Calculated properties

CuPt4Zn3 (I4/mmm, #139), -1.5% equibiaxial strain in (110); GGA-PBEsol; volume per atom: 13.6 A^3/atom
Ni2In-type F2Sr, at a pressure of 6 GPa; HSE; volume per atom: 13.2 A^3/atom; vs experimental value: F2Sr (Fm-3m) at ambient pressure: volume = 16.26 Å³/atom (diffraction)
Al4FeSc2Sn2 (I4/mmm, #139); r²SCAN; volume per atom: 18.9 A^3/atom
Ag2BaGa (R-3m, #166); PET-OMAD-S (machine-learned potential); volume per atom: 25.5 A^3/atom
CdTi2 (P63/mmc, #194); MS1; volume per atom: 18.5 A^3/atom; vs experimental value: CdTi2 (I4/mmm): volume = 18.36 Å³/atom (diffraction)
MnCoNi6 (Pmm2); MEAM (force field); volume per atom: 11.2 A^3/atom
CGaV2 (P63/mmc, #194); GGA-PBEsol; volume per atom: 11.6 A^3/atom
C2HfSiTa3 (Cmcm, #63); MACE-MPA-0 (machine-learned potential); volume per atom: 13.9 A^3/atom
C2Cr3Mo2 (C2/m, #12), -1.2% [100] uniaxial strain; GGA-PBEsol; volume per atom: 10.2 A^3/atom
Br6InPbSc (P312, #149); GGA-PBEsol; volume per atom: 34.8 A^3/atom
CF4 (C2/c, #15), at a pressure of 8 GPa; vdW-DF3-opt1; volume per atom: 9.2 A^3/atom
AlInSb2 (R3m, #160), -1% equibiaxial strain in (0001); rev-vdW-DF2; volume per atom: 32.8 A^3/atom
Fe2Pt2V (C2/m, #12), +2% [010] uniaxial strain; PET-OMat-S (machine-learned potential); volume per atom: 13.7 A^3/atom
Cs2Hg2Br2I3Cl (Pm), +0.8% uniaxial strain along [001]; GGA-PBEsol; volume per atom: 43.5 A^3/atom
C3In4 (R-3m, #166); GGA-PBEsol; volume per atom: 16.7 A^3/atom
Fr2H6Sn (P-3m1, #164); HSE; volume per atom: 19.4 A^3/atom